First-principles data

[DFT-LDA] B2 Fe1 Ni1(010) surface in No. 31, 10.1 Å thin film (remark: doubtful): surface energy σ = 3.01 J m-2
[r2SCAN meta-GGA] Al3 As2 In2 Sb3 in No. 8: a-axis length = 14.28 Å, b = 4.330 Å, length of lattice vector c = 10.64 Å
[DFT (PBE)] Ge1 Si5 in No. 36, V_Si^{×} (site 5 of 5), calculated in a cell of 36 atoms: theoretical HOMO-LUMO gap = 0.000 eV
[EAM (force field)] aluminum (Al), (111) face, 7.0 Å thin film: surface energy σ = 0.87 J m-2 [expt.: Al (fcc, Fm-3m): mean surface energy = 1.1 J/m²]
[DFT (PBE)] Ga2AlAs3 in P3m1, Si substituting for Ga (site 1 of 2), 1 in 8 (remark: doubtful): net magnetic moment of the simulation cell (spin only) = 0.279 Bohr magnetons, largest local magnetic moment (spin contribution) = 0.026 Bohr magnetons
[DFT (PBEsol)] C2 Zr3(0001) surface in No. 167, 5.4 Å thin film: average nearest-neighbor distance = 2.018 Å, z_max − z_min of the slab's atomic positions = 2.596 Å, minimum distance between any two atoms = 1.481 Å
[DFT (PBE)] Ta5NbN6 in P-6, neutral Ta vacancy (site 3 of 4), 36-atom cell: electronic density of states near the Fermi level (within about 0.4 eV) = 0.196 states/eV per atom
[PW91] C49 titanium disilicide(001) surface in No. 63, 8.8 Å thin film: electron work function = 4.55 eV [expt.: TiSi2 (Fddd): work function = 3.95 eV]
[DFT (PBEsol)] ZrSnC2 in P-4m2: cell volume per atom = 16.2 Å3/atom
[DFT-LDA] ZrTiSi2 in Pmn21, (100) surface, 7.5 Å film: electron work function = 3.99 eV
[PBEsol+D3(BJ)] zinc metasilicate (ZnSiO3) in No. 12, (100) face, 17.6 Å thin film (remark: doubtful: it includes the strain energy of another functional's geometry): surface energy σ = 2.12 J m-2
[DFT (PBEsol)] As1 In3 Sb2 in No. 44: cell volume per atom = 32.4 Å3/atom
[r²SCAN+D3(BJ)] Mg3NH3 in Pm-3m, neutral H vacancy, 56-atom cell (remark: doubtful): net magnetic moment of the simulation cell (spin only) = 1 Bohr magnetons
[DFT-LDA] Ga2AlP3 in Imm2, (010) surface, 5.8 Å film: valence band maximum below the vacuum level = 5.72 eV
[DFT-LDA] Ag1 Au1 in No. 166, V_Ag^{×}, calculated in a cell of 32 atoms: electronic density of states near the Fermi level (within about 0.4 eV) = 0.275 states/eV per atom
[DFT (PBEsol)] In2 P1 Sb1(11-20) surface in No. 156, 8.7 Å thin film: surface energy σ = 0.39 J m-2
[MACE-MPA-0 (machine-learned potential)] Co2 Fe1(001) surface in No. 63, 10.2 Å thin film: surface energy σ = 2.09 J m-2
[DFT (PBE)] C2 Nb1 V1 in No. 166, v_Nb^{×}, calculated in a cell of 28 atoms: average nearest-neighbor outward relaxation at the defect site = -0.003 Å, greatest distance moved by any host atom = 0.141 Å
[DFT (PBE)] B2 N1 P1(11-20) surface in No. 160, 7.3 Å thin film: valence band maximum below the vacuum level = 5.05 eV
[revPBE] In1 P1 Pt5 in No. 123: electronic density of states near the Fermi level (within about 0.4 eV) = 0.247 states/eV per atom
[r2SCAN meta-GGA] Cd8 Se5 Te3 in No. 8 (remark: doubtful: it includes the strain energy of another functional's geometry): formation energy per atom = -0.67 eV atom⁻¹
[DFT (PBE)] SnO2, (100) film, about 7 Å thick: theoretical E_gap = 1.55 eV
[DFT (PBEsol)] orthorhombic nickel germanide in No. 62 (remark: doubtful: it includes the strain energy of another functional's geometry): formation energy per atom = -0.37 eV atom⁻¹
[PBE+D3(BJ)] 1T-hafnium disulfide in No. 164, P_S, 1 of 18 replaced: theoretical maximum gap around the Fermi energy = 0.512 eV, theoretical HOMO-LUMO gap = 0.000 eV [expt.: undoped HfS2 (1T octahedral layered, P-3m1): band gap = 1.96 eV]